SnC5ONH4SCl (P-1): theory against experiment

### Volume
| source | value | notes |
|---|---|---|
| r2SCAN+rVV10 | 13.48 Å³/atom | calculated |
| lab | 13.88 Å³/atom | 150 K, diffraction |